Within r2SCAN, MgMn7S4Se4 [P3m1] (remark: not the ground state) is found to have a volume of 24.2 Å³ per atom. Mo3S4Se2 [No. 8] was studied in r²SCAN+D3(BJ), where its volume equals 18.7 Å³ per atom. Within PBEsol, Ir4Mn [No. 12] (under 2 GPa pressure) is found to have a volume of 13.5 Å³ per atom. Mg6S5Se [R3m] was studied in PET-OMAD-S (machine-learned potential), where its volume equals 23.1 Å³ per atom. Within PBEsol, F5Na [No. 141] is found to have a volume of 13.4 Å³ per atom. Within r2SCAN, Hg7S2Te5 [R3m] is found to have a volume of 32.8 Å³ per atom. Within MACE-MPA-0 (machine-learned potential), MgNi7 [No. 225] is found to have a volume of 11.4 Å³ per atom. InGaTe2 [I222] (at 0.5 GPa) was studied in PBEsol, where its volume equals 28.0 Å³ per atom. Within r²SCAN+D3(BJ), fcc argon [No. 225] (remark: doubtful: two programs disagree under rVV10) is found to have a volume of 37.1 Å³ per atom. MgNi2O3 [No. 71] was studied in rigid-ion Morse (force field) (remark: not the ground state), where its volume equals 9.3 Å³ per atom. AlInK2Sb2 [No. 8] was studied in PBEsol, where its volume equals 33.9 Å³ per atom. In experiments on AuS2V (P63/mmc), the volume is 16.49 Å³/atom (diffraction). Within revTPSS, AuS2V [No. 166] is found to have a volume of 16.5 Å³ per atom.